Calculated properties

In experiments on Li2MnF6 (P-3m1), the volume is 10.44 Å³/atom (diffraction). lithium hexafluoromanganate(IV) (Li2MnF6) (space group No. 163) (spin-restricted) was studied in PBE, where its volume per atom equals 11 Å³/atom.

FePtNi2 (space group R-3m) was studied in r²SCAN (remark: doubtful: it includes the strain energy of another functional's geometry), where its E_f equals 0.0 eV atom⁻¹.

Co6Pd (space group No. 12) (-1% (100) biaxial strain) was studied in PBE, where its density of states within about 0.2 eV of the Fermi energy equals 1.032 states/eV per atom, its spin polarization near the Fermi level equals -72.17 % and its max. atomic spin moment m_s equals 1.760 Bohr magnetons.

HfSnPtSe6 (space group No. 156) was studied in SevenNet-0+D3(BJ) (machine-learned potential), where its volume per atom equals 23 Å³/atom.